{"formula": "LaAuSi", "sg": "Immm", "xc": "DFT (r2SCAN)", "wavelength of the reflectance dip [nm]": 600, "reflectance at the dip minimum [%]": 43}
{"formula": "Ba2YTaO6", "sg": "C2/m", "xc": "hybrid DFT (HSE06)", "computed band gap E_g [eV]": 5.1, "lab value": "Ba2YTaO6 (Fm-3m): band gap 4.6 eV (powder, diffuse reflectance)"}